Computed values

According to PBE+D3(BJ), a 2D form of skippenite (Bi<sub>2</sub>Se<sub>2</sub>Te) [R-3m, no. 166] (2L) has a calculated electronic band gap of 0.7 eV. In the lab, bulk Bi2Se2Te (alloy, R-3m) shows a band gap of 0.25 eV (ARPES at 10-80 K).
According to revPBE+D3(BJ), the (100) facet of monoclinic gallium sesquioxide (12.1 Å thin film) has a surface formation energy of 0.9 J/m^2.